First-principles data

Calculations on AlBN2 in P-3m1 with HSE06@PBE yield a theoretical direct band gap of 3.446 eV. With hybrid DFT (HSE06), we obtain for NaLaTi₂O₆ (sodium lanthanum titanate) in P4/mmm a theoretical direct band gap of 3.618 eV. Calculations on antiferrodistortive STO with rSCAN yield a theoretical direct band gap of 2.307 eV. Experimentally, it has a band gap of 3.2 eV (single crystal, 4.2 K, spectroscopic ellipsometry). Calculations on InAl₃Sb₂As₂ in Pmm2 with PBE+D3 yield a theoretical direct band gap of 0.392 eV. With DFT-PBE, we obtain for Hf₂GeO₆ in P3̄m1 a theoretical direct band gap of 2.245 eV. Calculations on BaCaSb4O12 in P-31m with PBE0@PBE yield a theoretical direct band gap of 5.585 eV. With HSE06@PBE, we obtain for BaCaHf2O6 in P4/mmm (at 3 GPa) a theoretical direct band gap of 5.498 eV. With PBE+D3(BJ), we obtain for SnZnO₂ in Pm a theoretical direct band gap of 0.699 eV. Calculations on Sb₂O₃ (antimony(III) oxide) in Fdd2 with HSE06@PBE yield a theoretical direct band gap of 4.136 eV. Experiment gives Sb2O3 (orthorhombic, Pccn) an optical gap of 3.3 eV. With HSEsol, we obtain for TiSnPb₂O₆ in P4/mmm a theoretical direct band gap of 2.978 eV. Calculations on ZnMgO₂ in C2/m (-2.4% uniaxial strain along [100]) with HSE06@PBE yield a theoretical direct band gap of 4.421 eV. When ZnMgO2 (alloy, P63mc) is measured, the band gap is 4.5 eV (film). With DFT-PBE, we obtain for Ga3Al3P5As in Pmm2 (+1% uniaxial strain along [100], other dimensions held) a theoretical direct band gap of 1.529 eV. Calculations on β-tin(IV) nitride (-1% biaxial strain in the (0001) plane) with HSEsol yield a theoretical direct band gap of 1.402 eV. Experiment gives unstrained Sn3N4 (γ, spinel, Fd-3m) a band gap of 1.55 eV. With GW (G0W0 from PBE), we obtain for SnGe₂SiO₈ in C2 a theoretical direct band gap of 5.463 eV. With BLYP, we obtain for ZnSn₄Se₅ in I4/mmm a theoretical direct band gap of 0.703 eV. Calculations on monoclinic NaOH in P21/m (-2% uniaxial strain along [100]) with r2SCAN+D3(BJ) yield a theoretical direct band gap of 3.499 eV.